We ran DFT-PBE on NbWO4 (Cmmm, orthorhombic) (under uniaxial strain of +2.25% in the [001] direction) and found that its volume is 11.8 Å³/atom.
When WReS2Se2 (P-6m2) (+1.6% biaxial strain in the (11-20) plane) is calculated with PBE+D3(BJ), the density of states within about 0.2 eV of the Fermi level is 0.394 states/eV per atom, the energy relative to the unstrained cell is 3.736 meV/atom and the mean in-plane stress, positive in tension is 2.160 GPa.
We ran PET-OMAD-S+D3(BJ) (machine-learned potential) on InGa2N3 (P3m1, trigonal) (under biaxial strain of +3% in the (0001) plane) and found that its volume is 13.0 Å³/atom.
When Hf2ZrCN2 (I4/mmm, tetragonal) is calculated with PET-OMat-S (machine-learned potential) (remark: without LO-TO splitting), the highest zone-center phonon frequency is 575 cm-1.
When B5AlN4P2 (Cm) is calculated with PET-OMat-S (machine-learned potential), the formation energy is -0.53 eV/atom.
When Ni (Fm-3m) is measured, the volume is 10.94 Å³/atom (diffraction). We ran DFT-PBE on Ni (Im-3m) and found that its volume is 11.0 Å³/atom.
When Pb3Zr2SnO9 (Pm, monoclinic) is calculated with MACE-MPA-0 (machine-learned potential) (remark: without LO-TO splitting), the highest zone-center phonon frequency is 687 cm-1.
When Tl2ClI (R-3m, rhombohedral) (lattice fixed to that of K2ClI) is calculated with DFT (LDA), the calculated band gap is 1.36 eV.
We ran WC on FeIr3 (Pm-3m, cubic) (remark: not the ground state) and found that its density of states within about 0.2 eV of the Fermi level is 1.397 states/eV per atom, its spin polarisation near the Fermi level is 30.27 % and its largest spin moment on one atom is 2.614 μB.
We ran WC on Co2Cu2InTl (P-6m2) and found that its calculated band gap is 0.00 eV.
We ran DFT-PBEsol on Sc2ZrAs2S2 (Pmmm, orthorhombic) (under biaxial strain of +1.5% in the (010) plane) and found that its longest distance from As to its first shell of neighbours is 2.690 Å and its strain normal to the (010) plane is -0.379 %.
We ran PET-OMat-S (machine-learned potential) on HfMo2N3 (P63/mmc, hexagonal) and found that its volume is 10.7 Å³/atom.
We ran PET-OMAD-S (machine-learned potential) on hexagonal diamond Sn (P63/mmc) and found that its lowest optical phonon at the zone centre (negative if imaginary) is 26.79 cm⁻¹.
We ran DFT-PBEsol on GeSi2O6 (C2, monoclinic) (remark: doubtful: it includes the strain energy of another functional's geometry) and found that its formation energy is -2.38 eV/atom.
We ran DFT-PBE on AuGa2 (Fm-3m) (remark: without LO-TO splitting) and found that its highest zone-center phonon frequency is 137 cm-1.
We ran MACE-MPA-0 (machine-learned potential) on Sr2AlNbO6 (P4/mmm) and found that its lowest optical phonon at the zone centre (negative if imaginary) is 55.87 cm⁻¹.
Experiment gives NiCu2Zn (P4/mmm) a volume of 12.01 Å³/atom (diffraction). When NiCu2Zn (P4/mmm, tetragonal) is calculated with WC, the volume is 11.4 Å³/atom.
We ran DFT (r2SCAN) on HgAsSe2 (R-3m, rhombohedral) (lattice fixed to that of HgSbSe2) and found that its density of states within about 0.2 eV of the Fermi level is 0.521 states/eV per atom and its mean Fermi velocity is 6.484 10⁵ m/s.
When TiGeSi (C2/c, monoclinic) is calculated with WC, the density of states within about 0.2 eV of the Fermi level is 0.374 states/eV per atom.
When Si7C4Ge3 (Imm2, orthorhombic) is calculated with MACE-MPA-0 (machine-learned potential), the lowest optical phonon at the zone centre (negative if imaginary) is 71.29 cm⁻¹.
We ran PET-OMat-S+D3(BJ) (machine-learned potential) on 2H-tungsten diselenide ((0001) plane strained biaxially by +2%, remaining dimensions unchanged) and found that its lowest optical phonon at the zone centre (negative if imaginary) is 19.52 cm⁻¹.
We ran Stillinger-Weber (force field) on Cd3HgS3Se (Pm) and found that its lowest optical phonon at the zone centre (negative if imaginary) is 67.78 cm⁻¹.
We ran hybrid DFT (HSE06) on a 2D sheet of molybdenum ditelluride (in-plane strain: -1%, biaxial) and found that its ionization energy is 5.18 eV.
When BaAl2PbO6 (P4/mmm, tetragonal) is calculated with MACE-MPA-0 (machine-learned potential) (remark: without LO-TO splitting), the highest zone-center phonon frequency is 616 cm-1.
We ran DFT-PBE on PdAgSn8 (C222, orthorhombic) (remark: without LO-TO splitting) and found that its highest zone-center phonon frequency is 147 cm-1.
When GeSc2Te4 (I-4m2, tetragonal) is calculated with MACE-MPA-0 (machine-learned potential) (remark: without LO-TO splitting), the highest zone-center phonon frequency is 186 cm-1.
We ran DFT-PBEsol on zinc blende aluminum nitride (+2.4% strain along [111], no Poisson relaxation) and found that its mean distance to the nearest neighbour is 1.906 Å, its shortest distance from N to its first shell of neighbours is 1.906 Å and its longest distance from N to its first shell of neighbours is 1.926 Å.
We ran PET-OMat-S (machine-learned potential) on WMoN (Imma, orthorhombic) (strained +3% in shear between [100] and [001]) and found that its energy relative to the unstrained cell is 4.445 meV/atom and its shear stress is 3.843 GPa.
We ran DFT (r2SCAN) on HfTi2W3N6 (P3m1) (-1% biaxial strain in the (0001) plane) and found that its strain normal to the (0001) plane is 0.572 %.
We ran GFN1-xTB (tight binding) on 2H-SiGe and found that its volume is 23.2 Å³/atom.
We ran DFT-PBE on NaBiF2Br2 (P4mm, tetragonal) (under biaxial strain of +1% in the (001) plane) and found that its lowest optical phonon at the zone centre (negative if imaginary) is -51.18 cm⁻¹.
When InAl3As4 (P2/m, monoclinic) (under an applied pressure of 2.5 GPa) is calculated with r²SCAN+D3(BJ), the calculated band gap is 0.00 eV.